Simulation summary

crystal & symmetry & system & theory & remark & result & observed \\
\hline
triclinic copper manganese oxide (CuMnO$_{2}$) & P$\bar{1}$ & +2.4% biaxial strain parallel to (100), zero out-of-plane strain & DFT-PBEsol & - & reciprocal of the direction-averaged inverse hole effective mass 2.222 m₀; maximum local spin moment 3.515 μ_B; strain energy per atom 12.24 meV/atom; average in-plane stress (σ$_{xx}$ + σ$_{yy}$)/2 (tensile > 0) 7.285 GPa & unstrained CuMnO2 (triclinic low-temperature crednerite (C-1 setting), P-1): ordered moment 3.03 μB (for Mn, 4 K, neutron powder diffraction) \\
C14 ScRu$_{2}$ & - & (10$\bar{1}$0) biaxial strain, ε = +1.5% & DFT-PBEsol & - & mean atomic volume 16.0 Å³ per atom & - \\
rhombohedral LiZn$_{5}$O$_{3}$F$_{5}$ & R3m & - & DFT-PBEsol & - & ΔH$_{f}$ -1.98 eV/atom & - \\
monoclinic intermetallic Ir$_{2}$Co$_{3}$Ni & C2/m & ε_[001] = -1.2%, uniaxial & SevenNet-0 (machine-learned potential) & - & strain energy per atom 1.115 meV/atom; tension-positive uniaxial stress -2.475 GPa & - \\
MgZn6O7 & C2/m & - & DFT (LDA) & doubtful & reciprocal of the direction-averaged inverse hole effective mass 0.836 m₀ & - \\
hexagonal iridium boride (Ir$_{5}$B$_{4}$) & P6$_{3}$/mmc & (0001) biaxial strain, ε = +1% & DFT-PBEsol & - & density of electronic states g(E) within roughly 0.4 eV on either side of the Fermi level 0.401 states/eV per atom; strain energy per atom 2.112 meV/atom; average in-plane stress (σ$_{xx}$ + σ$_{yy}$)/2 (tensile > 0) 2.934 GPa & - \\
alpha-alane & - & at a pressure of 4.5 GPa & PET-MAD-S 1.6+D3(BJ) (machine-learned potential) & without LO-TO splitting & top zone-centre optical mode 2111 cm⁻¹ & - \\
tetragonal intermetallic MnCoNi$_{6}$ & P4/mmm & ε_[001] = +1%, uniaxial & DFT-PBEsol & - & net magnetic moment μ 1.08 μ_B/atom & - \\
orthorhombic strontium chromium oxide (SrCr$_{2}$O$_{4}$) & Pmn2$_{1}$ & - & PBE+U & - & net magnetic moment μ 0.00 μ_B/atom & - \\
orthorhombic Al$_{3}$PAs$_{2}$ & Cmc2$_{1}$ & - & PET-OMat-S (machine-learned potential) & - & G$_{VRH}$ 42.25 GPa; Young's modulus (Voigt–Reuss–Hill average) 105.9 GPa; ν$_{H}$ 0.253; theoretical Vickers hardness (H$_{v}$, empirical model) 6.379 GPa; longitudinal sound speed in the polycrystalline material 6.310 km s⁻¹; transverse wave speed c$_{T}$ in a polycrystalline solid 3.629 km s⁻¹ & - \\
CuPt-type InGaP$_{2}$ & - & - & WC & without LO-TO splitting & top zone-centre optical mode 352 cm⁻¹ & InGaP2 (alloy, F-43m): highest zone-centre phonon 372 cm⁻¹ (infrared transmission) \\
SbVC$_{2}$ & - & sheet, under an in-plane biaxial strain of +2.4% & DFT-PBEsol & doubtful & ionization potential (IP) 5.77 eV & - \\
Ge5Si & Imm2 & +1.5% biaxial strain in the (001) plane & DFT-r2SCAN & doubtful & electron effective mass m* 0.13 m₀ & - \\
monoclinic GeSi$_{2}$O$_{6}$ & C2 & ε_[100] = +1.2%, uniaxial & rigid-ion Morse (force field) & - & mean atomic volume 13.9 Å³ per atom & - \\
monoclinic yttrium ruthenium iron silicide (Y$_{2}$Ru$_{3}$Fe$_{3}$Si$_{4}$) & P2/m & - & PET-OMat-S (machine-learned potential) & - & mean atomic volume 15.1 Å³ per atom & - \\
Mn2SeSO8 & Amm2 & +2% biaxial strain in the (001) plane & DFT-PBE & - & reciprocal of the direction-averaged inverse hole effective mass 1.162 m₀; maximum local spin moment 4.511 μ_B; strain energy per atom 3.017 meV/atom; average in-plane stress (σ$_{xx}$ + σ$_{yy}$)/2 (tensile > 0) 2.038 GPa & - \\